First-principles data

Sr3SiO [No. 74], +1% biaxial strain in the (100) plane
functional: r²SCANh
calculated minimum direct energy gap: 0.767 eV
experiment: unstrained Sr3SiO (Pnma): band gap 0.84 eV (powder, diffuse reflectance)

Ga5P3As2 [No. 5], -3% biaxial strain in the (010) plane
functional: DFT-LDA
calculated minimum direct energy gap: 1.278 eV
experiment: GaP0.6As0.4 (alloy, F-43m): smallest direct gap 2.16 eV (polycrystal, 1e+17 carriers per cm³, 300 K, electroreflectance)

RbVOBr4 [C2]
functional: HSE06+D3(BJ)
calculated minimum direct energy gap: 2.000 eV

Pb5S2Se2Te [C2/m], -2.25% uniaxial strain along [010], other dimensions held
functional: GW (G0W0@HSE06)
calculated minimum direct energy gap: 0.732 eV

InKBr3 [No. 148], on the lattice of KInCl3
functional: DD-PBE0
calculated minimum direct energy gap: 2.172 eV

CuLuBaTe3 [No. 63]
functional: HSE
calculated minimum direct energy gap: 1.546 eV
median of the optical transition energies: 4.932 eV

Ga2HfF8 [No. 12]
functional: r²SCAN
calculated minimum direct energy gap: 4.772 eV

tetragonal BTO, -2.4% uniaxial strain along [110]
functional: GGA-PBEsol
calculated minimum direct energy gap: 2.179 eV
experiment: unstrained BaTiO3 (tetragonal, P4mm): smallest direct gap 3.05 eV (single crystal, 298 K, from k^2 extrapolation, optical absorption edge)

C10H4As2S2 [P21/c]
functional: Hartree-Fock
calculated minimum direct energy gap: 6.524 eV

thallium monosulfide (TlS) [No. 140], on the lattice of TlSe
functional: GGA-PBEsol
calculated minimum direct energy gap: 0.935 eV
experiment: TlS (TlS II, α-NaFeO2 type, R-3m): optical gap 1.0 eV (298 K, metastable high-pressure phase, measured at ambient pressure; approximate, ±0.1 eV, optical absorption)

tetrabasic lead sulfate (Pb5SO8), -1% biaxial strain in the (001) plane
functional: GW (G0W0@PBE)
calculated minimum direct energy gap: 3.113 eV

VSr3N3 [No. 63]
functional: evGW0@r²SCAN
calculated minimum direct energy gap: 1.874 eV